{"compound": "Pt2Cu3Al5", "space_group": "#123", "method": "PBE", "a [Å]": 3.143, "c-axis lattice parameter [Å]": 14.19, "ρ_calc [g/cm3]": 8.478, "mean NN distance [Å]": 2.622}
{"compound": "YLuAl2O6", "space_group": "#164", "system": "at 5 gigapascals", "method": "PBEsol", "calculated band gap Eg [eV]": 3.80}
{"compound": "α-ZrSi", "space_group": "#62", "experimental value": "volume = 17.41 Å³/atom (diffraction)", "method": "SevenNet-l3i5 (machine-learned potential)", "mean atomic volume [A^3/atom]": 17.9}
{"compound": "PbFCl", "space_group": "P63/mmc", "system": "-1% uniaxial strain along [0001]", "method": "PBE", "orientationally averaged effective hole mass (harmonic average) [m_0]": 1.032, "strain energy Es [meV per atom]": 0.274, "uniaxial stress σ (positive in tension) [GPa]": -0.329}
{"compound": "rock-salt LaAs", "space_group": "Fm-3m", "system": "+0.5% uniaxial strain along [111]", "method": "PET-OMAD-S (machine-learned potential)", "frequency of the lowest Γ-point optical mode (negative values denote imaginary frequencies) [cm^-1]": 108.8}
{"compound": "MgAl", "space_group": "#166", "system": "uniaxial [1-100] strain of +1.5%", "method": "AM05", "average DOS within approximately ±0.2 eV of the Fermi level [states/eV per atom]": 0.412, "mean magnitude of the group velocity on the Fermi surface [10⁵ m/s]": 11.79}
{"compound": "ScIn3O6", "space_group": "R3", "method": "PBEsol", "electron band mass [m_0]": 0.27}
{"compound": "InGaN2", "space_group": "Ima2", "method": "vdW-DF-C09", "remark": "doubtful: it includes the strain energy of another functional's geometry", "total energy with respect to the R3m-ordered phase [meV per atom]": -13.45}